DFT results

At the Stillinger-Weber (force field) level, CdTe (ε_biax = -1.5% in the (110) plane) shows a V/N of 33.8 Å^3/atom. Experimentally, unstrained CdTe (F-43m) has a volume of 34.01 Å³/atom (diffraction).

At the PET-OMAD-S (machine-learned potential) level, B1 ScP shows a G_Hill of 60.15 GPa, a polycrystalline Young's modulus (Hill) of 150.1 GPa, a second-order elastic constant C11 of 239.3 GPa, a second-order elastic constant C12 of 28.78 GPa, a second-order elastic constant C44 of 40.60 GPa and a Poisson's ratio (Hill) of 0.247.